Within r²SCAN, Ca₃Ir₄Ge₄ [I4̄3m] is found to have an E_form of -0.75 eV per atom.
Within r2SCAN+rVV10, Sr₃As₄ [Fdd2] is found to have an E_form of -1.16 eV per atom.
BaZn2O3 [Cmc21] was studied in PBEsol, where its E_form equals -1.89 eV per atom.
ErMgAg [P6̄2m] was studied in r²SCAN, where its E_form equals -0.28 eV per atom.
Within r2SCAN+rVV10, BaBi3O6 [R-3] is found to have an E_form of -1.57 eV per atom.
CuBe2GaSe4 [I-42m] was studied in HSE06, where its E_form equals -0.76 eV per atom.
Within HSE06, Bi₃InTa₄O₁₆ [P1] is found to have an E_form of -2.27 eV per atom.
Within r²SCAN, LiYF₄ [I4₁/a] is found to have an E_form of -4.06 eV per atom.
Within r2SCAN+rVV10, Ti2VTe4 [C2/m] is found to have an E_form of -0.82 eV per atom.
Ti₂ZnGe₃ [Amm2] was studied in r²SCAN, where its E_form equals -0.40 eV per atom.
Within rev-vdW-DF2, Pd₃Ag₅ [R3̄m] is found to have an E_form of -0.06 eV per atom.
Hg₄Se₃S [P3₂21] was studied in r²SCAN, where its E_form equals -0.25 eV per atom.
pseudowollastonite-type SrSiO₃ was studied in r2SCANh, where its E_form equals -3.29 eV per atom. Measurements on it find a formation enthalpy of -1633 kJ/mol (298 K, Kubaschewski's thermochemical tables).
Within r²SCAN, HfNb₂C₃ [I4/mmm] is found to have an E_form of -0.78 eV per atom.
ZnMoO₄ [P2/c] was studied in r2SCAN+U, where its E_form equals -1.90 eV per atom. When ZnMoO4 (P-1) is measured, the formation enthalpy is -1139.7 kJ/mol.
Within r2SCAN+rVV10, MgSnN2 [Pna21] is found to have an E_form of -0.56 eV per atom.